First-principles data

V3FeN [Cmcm, #63] | r2SCAN meta-GGA | atomic volume: 10.9 Å³ per atom
TiO2 [P63/mmc] | HSE06 hybrid DFT | atomic volume: 24.0 Å³ per atom; vs observed: TiO2 (P42/mnm): volume = 10.41 Å³/atom (diffraction)
Ni8Si7Ge [R3, #146] | PET-OMat-S (machine-learned potential) | atomic volume: 11.6 Å³ per atom
moganite (silicon(IV) oxide) | DFT (PBEsol) | atomic volume: 13.0 Å³ per atom; vs observed: volume = 12.67 Å³/atom (298 K, diffraction)